Simulation summary

1. spinel cadmium aluminum oxide: LAK (remark: doubtful: it includes the strain energy of another functional's geometry) enthalpy of formation -2.74 eV/atom; vs experiment: formation enthalpy = -1917 kJ/mol (298 K, Kubaschewski's thermochemical tables)
2. Sn₂CuCoNb₂ (P3m1, no. 156): GGA-PBEsol average volume per atom 16.4 Å3/atom
3. Zr₂Ba₂SSe₅ (Amm2, no. 38): SevenNet-l3i5 (machine-learned potential) average volume per atom 28.8 Å3/atom
4. ZrAgGe (I4/mmm), +1% uniaxial strain along [110]: PET-MAD-S 1.6 (machine-learned potential) average volume per atom 18.5 Å3/atom
5. indium(II) sulfide (Pnnm, no. 58), biaxial ε_∥ = +2.4%, (100) plane: GGA-PBE length of lattice vector a 4.643 Å, unit cell dimension b 10.94 Å, lattice parameter c 4.093 Å, calculated density 4.694 g/cc, average nearest-neighbor distance 2.555 Å, minimum first-shell distance around S 2.555 Å; vs experiment: InS (Pnnm): a = 4.443, b = 10.642, c = 3.94 Å (diffraction, on the paper's own axes); unstrained InS (Pnnm): density = 5.18 g/cm³
6. alpha-Si3N4 (P31c), -0.8% uniaxial strain along [11-20]: HSE06@PBE theoretical minimum vertical band gap 6.196 eV; vs experiment: unstrained Si3N4 (P31c): optical gap = 5.6 eV (powder, diffuse reflectance edge)
7. PbZn5S6 (P3m1): revPBE average volume per atom 22.8 Å3/atom
8. WSSe (P6̄m2, no. 187): r2SCAN meta-GGA (remark: doubtful: it includes the strain energy of another functional's geometry) enthalpy of formation -0.75 eV/atom
9. Cs2CuGaCl6 (Fm-3m): AM05 (remark: doubtful) N(E) within ~0.2 eV of E_F 0.102 states/eV per atom
10. TaRuO4 (Pmmm): PET-OMat-S (machine-learned potential) average volume per atom 11.4 Å3/atom
11. HgCa₂Sb (Fm3̄m, no. 225): GGA-PBEsol average volume per atom 26.9 Å3/atom
12. AlGaAsSb (R3m, no. 160), under uniaxial strain of +1% in the [0001] direction: GGA-PBE elastic strain energy 0.825 meV per atom, uniaxial stress (tension positive) 1.024 GPa
13. Cu2TlTe2 (I4/mmm): MACE-MPA-0 (machine-learned potential) average volume per atom 25.6 Å3/atom
14. cubic cadmium(II) selenide (F4̄3m, no. 216): GW (G0W0@PBE) theoretical bandgap 1.11 eV; vs experiment: band gap = 1.7 eV (sphalerite, 300 K, direct)
15. cubic vanadium mononitride: GGA-PBE N(E) within ~0.2 eV of E_F 0.868 states/eV per atom, avg. Fermi velocity v_F 4.288 10⁵ m/s, total energy with respect to the WC structure type 195.0 meV per atom
16. Al₃Ga₃P₅As (P3m1, no. 156): GGA-PBEsol elastic stiffness coefficient c13 39.27 GPa, elastic stiffness coefficient c33 176.7 GPa, elastic stiffness coefficient c44 37.60 GPa